DFT results

- YIn3N4 (space group No. 12): DFT (LDA) computed minimum direct energy gap 0.659 eV
- Ga2AsBr (space group R3m), -1% biaxial strain in the (0001) plane: PBE0@PBE (remark: doubtful: the step to a band edge, which was taken from another method's bands, may not hold here) computed minimum direct energy gap 2.385 eV
- BaPbTi2O6 (space group No. 38): DFT (PBE) computed minimum direct energy gap 1.805 eV
- In3AlGa2P6 (space group P31m): B3LYP computed minimum direct energy gap 2.166 eV
- InGaZnO4 (space group No. 160), -0.5% uniaxial strain parallel to [11-20]: optB88-vdW computed minimum direct energy gap 1.222 eV; vs measured: unstrained InGaZnO4 (R-3m): band gap = 3.27 eV (powder, optical gap)
- In2GaAlO6 (space group P-6m2), -2.25% biaxial strain in the (0001) plane: PBE0@PBE computed minimum direct energy gap 4.384 eV
- InGaAlN3 (space group P3m1): hybrid DFT (HSE06) computed minimum direct energy gap 1.972 eV
- Ga6P5As (space group No. 146): HSE06@PBE computed minimum direct energy gap 1.869 eV
- W2MoO9 (space group No. 65): DFT (PBE) computed minimum direct energy gap 1.014 eV
- β-quartz SiO2, ε = +1.5% along [1-100], all other strain components zero: DFT (LDA) computed minimum direct energy gap 5.646 eV; vs measured: unstrained SiO2 (P42/mnm): optical gap = 8.75 eV (single crystal, 290 K, optical absorption threshold)
- Sr2ScNbO6 (space group No. 123): revTPSS computed minimum direct energy gap 0.943 eV
- rock-salt PbSe (space group No. 225), P = 0.5 GPa: GW (G0W0 from PBE) computed minimum direct energy gap 0.569 eV; vs measured: PbSe (rocksalt, Fm-3m) at ambient pressure: smallest direct gap = 0.29 eV (300 K)
- Bi3SbSeTe5 (space group No. 6), ε = -2.4% along [100], all other strain components zero: PBE0@PBE computed minimum direct energy gap 0.944 eV
- 4H-SiC, relaxed from P63mc polymorph 2: DFT (r2SCAN) computed minimum direct energy gap 3.790 eV; vs measured: SiC (cubic, F-43m): smallest direct gap = 6.0 eV (300 K)
- Pb2CaI6 (space group No. 156): DFT (r2SCAN) computed minimum direct energy gap 2.776 eV
- InAlO3 (space group No. 155): HSEsol computed minimum direct energy gap 4.165 eV
- Pb6SnSe7 (space group No. 139), +2% uniaxial strain parallel to [001]: DFT (r2SCAN) computed minimum direct energy gap 0.404 eV
- In3GaSe4 (space group No. 156), -3% biaxial strain in (0001), no Poisson relaxation: HSE06@PBE computed minimum direct energy gap 1.469 eV
- Cs5RbCl6 (space group No. 164): DFT (PBEsol) computed minimum direct energy gap 4.917 eV
- lonsdaleite (C) (space group No. 194), P = 6 GPa: rSCAN computed minimum direct energy gap 5.214 eV; vs measured: C (Fd-3m) at ambient pressure: smallest direct gap = 7.3 eV (ultraviolet reflectance with Kramers-Kronig analysis)
- CdZnSSe (space group No. 187), same cell size and shape as GeZnSSe: HSE03 computed minimum direct energy gap 1.464 eV; vs measured: Cd0.5Zn0.5S0.5Se0.5 (wurtzite, P63mc): band gap = 2.43 eV (film, 300 K, optical transmission)
- Na2HgO2 (space group No. 139), +1.6% biaxial strain parallel to (001): DFT (PBE) computed minimum direct energy gap 1.851 eV
- KLaHfTiO6 (space group F-43m): LAK computed minimum direct energy gap 2.992 eV
- K2NaCl3 (space group No. 139), -3% biaxial strain parallel to (001): GW (G0W0 from PBE) computed minimum direct energy gap 7.839 eV
- MgZnW2O8 (space group No. 3): HSE06@PBE computed minimum direct energy gap 4.916 eV
- LaYO3 (space group No. 156), +2.4% biaxial strain in (0001), no Poisson relaxation: HSE06@PBE computed minimum direct energy gap 6.052 eV
- KBe2BO3F2 (space group No. 155), P = 15 GPa: GW (G0W0 from PBE) computed minimum direct energy gap 11.84 eV; vs measured: KBe2BO3F2 (R32) at ambient pressure: optical gap = 9.7 eV (7 K, lowest)
- Cs2Zn3N2Te (space group No. 191): HSE06@PBE computed minimum direct energy gap 1.344 eV
- In4Se3S (space group No. 156): hybrid DFT (HSE06) computed minimum direct energy gap 1.229 eV
- BaTiO3 (space group No. 99), same cell size and shape as PbTiO3: DFT (PBEsol) (remark: doubtful: it relaxed to a cell whose proportions differ from the given one's by over 8%) computed minimum direct energy gap 2.434 eV; vs measured: unstrained BaTiO3 (tetragonal, P4mm): smallest direct gap = 3.05 eV (single crystal, 298 K, from k^2 extrapolation, optical absorption edge)
- ScAlO3 (space group No. 161): DFT (PBEsol) computed minimum direct energy gap 4.727 eV
- Ge3Si3N8 (space group No. 146), +2% biaxial strain parallel to (10-10): HSE06@PBE computed minimum direct energy gap 4.266 eV